zinc-blende AlAs (F-43m) by PBEsol -> volume per atom 23 Å3/atom; vs measured: volume = 22.67 Å³/atom (diffraction)
AsTe2Th (Cmcm) by r2SCAN+rVV10 -> ΔE_f -1.0 eV per atom
ordered Ge0.875Si0.125 (P-43m) by r2SCANh -> ΔE_f 0.0 eV per atom
AgAlBe2MgTe5 (P1) by r2SCAN+rVV10 -> ρ 4.94 g/cc, energy relative to the most stable decomposition products 34 meV atom⁻¹, E_coh 3.42 eV per atom